With r2SCAN meta-GGA, we obtain for La2YbPb [P4/mmm] (remark: the magnetic order is undecided) a total magnetic moment per atom of 0.12 Bohr magnetons per atom. Calculations on LuAlF6 [Pca2_1] with r2SCAN meta-GGA yield a total magnetic moment per atom of 0.00 Bohr magnetons per atom. With r2SCAN meta-GGA, we obtain for Chevrel-phase HgMo6S8 a volumetric mass density of 6.12 g/cm3, a ΔE vs. competing phases of 38 meV/atom, a cohesive energy of the solid of 4.59 eV per atom and an electronic DOS g(EF) of 0.54 per eV per atom. When LuTaO4 (P2/c) is measured, the volume is 11.92 Å³/atom (diffraction). With r2SCAN meta-GGA, we obtain for M'-LuTaO4 [P2/c] an average volume per atom of 11.9 Å³/atom. Calculations on K2Pd(OH)6 [R-3] with HSE06 hybrid DFT yield a calculated bandgap of 3.77 eV. With r2SCAN meta-GGA, we obtain for NaGeP [R3m] an electronic part of the relative permittivity (εel) of 9.02, a minimum optical vibrational frequency of 101 cm⁻¹, a top of the phonon spectrum at Γ with the LO–TO correction applied of 375 cm⁻¹ and an in-phase vibration frequency of Na and its periodic replicas of 121 cm⁻¹. Calculations on LiGeSbTe3 [Cc] with r2SCAN+rVV10 yield an average volume per atom of 28.2 Å³/atom. Measurements on AgSbO3 (Fd-3m) find a volume of 13.44 Å³/atom (298 K, diffraction). Calculations on ilmenite AgSbO3 (temperature: 300) with PET-MAD, anharmonic (SCPH), at 300 K, on a structure that the potential relaxed and DFT didn't yield a MLIP-based SCPH volume V at T = 300 K of 14.05 Å³/atom. Calculations on ScGe [Cmcm] with r2SCAN meta-GGA yield a total solar absorptance of a smooth, flat surface of 51 %, a Q_LSP (−ε′/ε″) at 633 nm of 0.00, an optical reflectivity at a wavelength of 633 nm of 41 %, a daylight transmittance at a film thickness of 10 nm of 31 %, a reflectance difference between polarizations at 633 nm of 1 points and a ratio of the two largest principal plasma energies (smaller/larger) of 0.53. Calculations on RbSeO2F [Cc] with GW (G0W0 from r2SCAN) yield a calculated bandgap of 5.99 eV. With r2SCAN, from the Fermi surface, we obtain for RaBa [Pm-3m] a mean free-carrier plasma frequency ωpl of 2.93 eV. Measurements on Tl2SiF6 (Fm-3m) find a density of 5.72 g/cm³. With r2SCAN meta-GGA, we obtain for Tl2SiF6 [F-43m] a volumetric mass density of 5.39 g/cm3 and a cohesive energy of the solid of 4.38 eV per atom. With AMSET (r2SCAN's bands fitted to HSE06's, with spin-orbit coupling), we obtain for BaMgBiCl [P4/nmm] (temperature: 300, bands: hse06, carriers: electrons, doping: 19) a μn at 300 K from AMSET of 32 cm²/(V s), an AMSET electron mobility along the second-best axis at 300 K of 42 cm²/(V s), a Fröhlich scattering fraction for electrons in the impurity-free crystal at 300 K of 98 %, a polar optical phonon scattering rate of electrons in the pure crystal at 300 K of 118.0 per ps, an AMSET carrier mobility at an n-type doping level of 10¹⁹ cm⁻³ and T = 300 K of 66 cm²/(V s) and an n-type electrical conductivity from AMSET at a carrier density of 10¹⁹ cm⁻³ and T = 300 K of 106 S/cm. Calculations on YbNi2B2C [I4/mmm] with r2SCAN meta-GGA yield a r2SCAN resistivity of a square wire of width 8 nm at 300 K of 36.3 μΩ cm. With r2SCAN meta-GGA, we obtain for SrFeAsH [P4/nmm] a total magnetic moment per atom of 0.00 Bohr magnetons per atom. Calculations on MgIn2Te4 [I-42m] with r2SCAN meta-GGA yield a calculated EP at the smallest direct gap of 4.30 eV and a calculated absorption onset relative to the band gap of 0.29 eV. With DFT (PBEsol), we obtain for Ti4NiH5 [Imm2] a total magnetic moment per atom of 0.00 Bohr magnetons per atom. When Cu3N (Pm-3m) is measured, the volume is 13.87 Å³/atom (diffraction). Calculations on cubic Cu3N with r2SCAN meta-GGA yield an average volume per atom of 13.6 Å³/atom. With r2SCAN+rVV10, we obtain for BiCO2I3 [R32] a formation enthalpy of -0.74 eV per atom. With HSE06 hybrid DFT, we obtain for HgPSe2S [P-1] a calculated bandgap of 1.78 eV. Calculations on NaLiS [P4/nmm] with vdW-DF3-opt2 yield a total magnetic moment per atom of 0.00 Bohr magnetons per atom. Calculations on PtBeSi [Pnma] with r2SCAN meta-GGA yield a total solar absorptance of a smooth, flat surface of 48 %, a Q_LSP (−ε′/ε″) at 532 nm of 0.00, an optical reflectivity at a wavelength of 532 nm of 42 %, a daylight transmittance at a film thickness of 10 nm of 34 % and a reflectance difference between polarizations at 532 nm of 15 points. Calculations on ZnGeP2S6 [P3] with r2SCAN+D4 yield a formation enthalpy of -0.35 eV per atom. With r2SCAN meta-GGA, we obtain for Li2Pd2O3 [Immm] a formation enthalpy of -1.14 eV per atom.